At the PBEsol level, RhCu intermetallic in Pmma, No. 51 shows a N(E) within ~0.2 eV of E_F of 1.334 states/eV per atom, an average v_F of 2.505 10⁵ m/s, a DOS spin polarization near E_F of -8.91 % and a largest single-site spin moment (m_max) of 0.608 Bohr magnetons. At the r²SCAN+rVV10 level, AlBN2 in Aem2, No. 39 shows an average volume per atom of 10.1 A^3/atom. Experimentally, unstrained InTi2C (211 MAX phase, hexagonal, P63/mmc) has a = 3.133, c = 14.1 Å (powder, 300 K, synchrotron XRD). Experimentally, unstrained InTi2C (P63/mmc) has a density of 6.2 g/cm³ (theoretical density from lattice parameters). According to PBEsol, InTi2C MAX phase (+1.5% [11-20] uniaxial strain) has a lattice parameter c of 13.99 angstrom, a theoretical density of 6.239 g/cm³, an average nearest-neighbor distance ⟨d_NN⟩ of 2.326 angstrom, a minimum first-shell coordination distance d_min of Ti of 2.102 angstrom, a longest Ti–neighbour distance in the first coordination sphere of 2.120 angstrom and an average Poisson strain of -0.283 %. Measurements on LiInO2 (I41/amd) find an optical gap of 4.0 eV (from a Tauc plot, at an unstated temperature, by diffuse reflectance, on a powder). According to GW (G0W0@PBE), the lithium indium oxide LiInO2 in P-6m2, No. 187 has a calculated band gap of 1.49 eV. According to PBE+D3(BJ), WNbS3Se in P3m1, No. 156 has a N(E) within ~0.2 eV of E_F of 0.450 states/eV per atom, a Drude plasma energy ħω_p averaged over directions of 2.317 eV, an ab-plane unscreened plasma frequency of 2.716 eV, a ħω_p,c of 1.165 eV, a (ρλ)_avg over directions of 27.43 10⁻¹⁶ Ω m² and a basal-plane ρλ of 19.70 10⁻¹⁶ Ω m². According to PBE, a sheet of GeSe (+3% biaxial strain in its plane) has a conduction band minimum below the vacuum level of 3.82 eV. Experimentally, unstrained GdNi5 (P6/mmm) has a volume of 13.76 Å³/atom (diffraction). At the MACE-MPA-0 (machine-learned potential) level, GdNi5 in P6/mmm (-1.5% uniaxial strain along [11-20]) shows an average volume per atom of 13.7 A^3/atom. Experiment gives unstrained LiBO2 (P21/c) an optical gap of 7.56 eV (vacuum-UV transmission cutoff). According to GLLB-SC, LiBO2 in P21/c (-0.75% uniaxial strain along [001]) has a calculated minimum direct band gap of 9.688 eV. At the PBEsol level, AuCu3Sn4 intermetallic in P2/m, No. 10 shows a lattice parameter a of 5.136 angstrom, a b of 4.195 angstrom, a lattice parameter c of 7.200 angstrom, a theoretical density of 9.231 g/cm³, an average nearest-neighbor distance ⟨d_NN⟩ of 2.616 angstrom and a conventional unit cell angle β of 90.24 °. At the LDA (VWN) level, a two-dimensional structure of PtSnS2Se2 (in-plane ε_xx = ε_yy = +2.4%) shows a calculated band gap of 0.94 eV. According to rVV10, the tantalum niobium nitride TaNbN2 in Imm2, No. 44 has a m_e* of 0.50 m₀. According to PET-OMAD-S (machine-learned potential), ScYN2 in I41/amd has an E_form of -1.93 eV atom⁻¹. At the PET-OMat-S (machine-learned potential) level, Ru4RhCoAl6 intermetallic in P4mm, No. 99 ((001) plane strained biaxially by +0.75%) shows an average volume per atom of 13.4 A^3/atom. At the PET-OMat-S (machine-learned potential) level, the ruthenium zirconium titanium nitride RuZrTiN3 in P3m1, No. 156 shows a Hill shear modulus of 108.3 GPa, a VRH Young's modulus of 284.1 GPa, an elastic tensor component C11 of 455.0 GPa, an elastic tensor component C12 of 168.2 GPa, an elastic tensor component C13 of 204.3 GPa and an elastic tensor component C33 of 263.8 GPa. At the PBEsol level, FePt2Li intermetallic in P4/mmm, No. 123 (lattice fixed to that of FePt2Ni) shows a total magnetic moment per atom of 0.91 μB/atom. At the SevenNet-0 (machine-learned potential) level, In6P5As in C222, No. 21 shows a lowest Γ-point phonon frequency excluding acoustic modes (imaginary reported as negative) of 62.26 1/cm. Measurements on BN (hexagonal layered, P63/mmc) find a smallest direct gap of 6.36 eV (film, 300 K, photocurrent excitation spectroscopy). According to HSE06@PBE, BN in P-6m2, No. 187 ((0001) plane strained biaxially by +1.5%) has a calculated minimum direct band gap of 5.729 eV. According to SCAN, AuIn4 intermetallic in Ccce, No. 68 (+2% biaxial (010) strain at constant perpendicular cell length) has a N(E) within ~0.2 eV of E_F of 0.382 states/eV per atom. According to rSCAN, a two-dimensional structure of CoC2N2S2 has a largest single-site spin moment (m_max) of 0.824 Bohr magnetons. Experimentally, ZrO2 (Pca21) has a volume of 11.28 Å³/atom (diffraction). According to SevenNet-0+D3(BJ) (machine-learned potential), ZrO2 in Pca21 has an average volume per atom of 11.6 A^3/atom. According to r²SCAN+rVV10, H2Sb2HfO6 in P-3m1 (at 6 GPa) has a calculated minimum direct band gap of 3.257 eV. At the rSCAN level, the barium zirconium tin oxide Ba2ZrSnO6 in P4/mmm, No. 123 ((001) plane strained biaxially by +1%) shows a hole effective mass m_h* harmonically averaged over directions of 1.237 m₀. At the HSE06 level, HfTi3O8 in Immm (+1.5% biaxial strain in the (001) plane) shows a calculated minimum direct band gap of 3.642 eV. As measured, BiFeO3 (perovskite) has a saturation moment per atom of 0.01 μB (in a saturating field, 5 K, weak ferromagnetism of canted antiferromagnet, epitaxial film, SQUID magnetometry). According to rev-vdW-DF2, BiFeO3 in P4mm (+3% biaxial strain in the (001) plane, other dimensions held) has a total magnetic moment per atom of 0.00 μB/atom.